Computed values

Y2Ni4AlSi3 in P-4m2, -1.6% biaxial strain in the (001) plane; r2SCAN; lattice parameter along the a axis: 3.885 Å; c-axis length: 9.768 Å; density: 5.899 g/cm^3; mean distance to the closest neighbouring atom: 2.446 Å; shortest Ni nearest-neighbour distance: 2.296 Å; maximum first-shell bond length around nickel: 2.363 Å
tetragonal Tl2VSiO5 in P4/nmm; PBE+U; lattice parameter along the a axis: 6.592 Å; c-axis length: 6.324 Å
orthorhombic LaCoO3 (lanthanum cobaltate) in Imma; PBEsol; lattice parameter along the a axis: 5.324 Å; cell length b: 7.536 Å; c-axis length: 5.423 Å; density: 7.504 g/cm^3; mean distance to the closest neighbouring atom: 2.011 Å; shortest La nearest-neighbour distance: 2.389 Å; vs measured: LaCoO3 (R-3c): density = 7280 kg/m³ (298 K, from lattice constants)
tetragonal CoIn3 intermetallic in P42/mnm, +1.5% [110] uniaxial strain; r2SCAN; lattice parameter along the a axis: 6.852 Å; c-axis length: 7.043 Å; density: 8.103 g/cm^3; mean distance to the closest neighbouring atom: 2.601 Å; shortest Co nearest-neighbour distance: 2.582 Å; maximum first-shell bond length around cobalt: 2.988 Å; vs measured: unstrained CoIn3 (P42/mnm): a = 6.834, c = 7.092 Å (diffraction)
monoclinic Hg2SO4 (dimercury sulfate) in P2/c, +1.2% (001) biaxial strain; r2SCAN+D3(BJ); lattice parameter along the a axis: 6.411 Å; cell length b: 4.446 Å; c-axis length: 8.234 Å; density: 7.039 g/cm^3; mean distance to the closest neighbouring atom: 1.693 Å; shortest Hg nearest-neighbour distance: 2.230 Å; vs measured: Hg2SO4 (P2/c): a = 6.28, b = 4.427, c = 8.367 Å (X-ray diffraction, on the paper's own axes)
Ag5Al4 in Immm, -1.2% biaxial strain in the (010) plane; r2SCAN; lattice parameter along the a axis: 3.833 Å; cell length b: 8.906 Å; c-axis length: 8.624 Å; density: 7.302 g/cm^3; mean distance to the closest neighbouring atom: 2.781 Å; shortest Al nearest-neighbour distance: 2.778 Å
tetragonal Co4Pd3 intermetallic in I4/mmm; PBEsol; lattice parameter along the a axis: 2.628 Å; c-axis length: 24.93 Å; density: 10.70 g/cm^3; mean distance to the closest neighbouring atom: 2.488 Å
monoclinic Cu4BeZnGe2Se6Te2 in Pm, -1.6% (001) biaxial strain; r2SCAN; lattice parameter along the a axis: 6.834 Å; cell length b: 7.750 Å; c-axis length: 7.015 Å; density: 5.710 g/cm^3; mean distance to the closest neighbouring atom: 2.376 Å; shortest Cu nearest-neighbour distance: 2.372 Å
trigonal Fe3Co2Ni intermetallic in P-3m1; r2SCAN; lattice parameter along the a axis: 4.015 Å; c-axis length: 4.914 Å; density: 8.328 g/cm^3; mean distance to the closest neighbouring atom: 2.449 Å
tetragonal LaRhAl4Si2 (lanthanum rhodium aluminum silicide) in P4/mmm; r2SCAN; lattice parameter along the a axis: 4.255 Å; c-axis length: 8.013 Å; density: 4.645 g/cm^3; mean distance to the closest neighbouring atom: 2.550 Å
hexagonal V2CrB6 (vanadium chromium boride) in P6/mmm; PBEsol; lattice parameter along the a axis: 5.138 Å; c-axis length: 2.990 Å; density: 5.313 g/cm^3; mean distance to the closest neighbouring atom: 1.896 Å
HfSn2S3Se3 in R3; r2SCAN+rVV10; lattice parameter along the a axis: 6.483 Å; c-axis length: 18.39 Å; density: 5.574 g/cm^3; mean distance to the closest neighbouring atom: 2.585 Å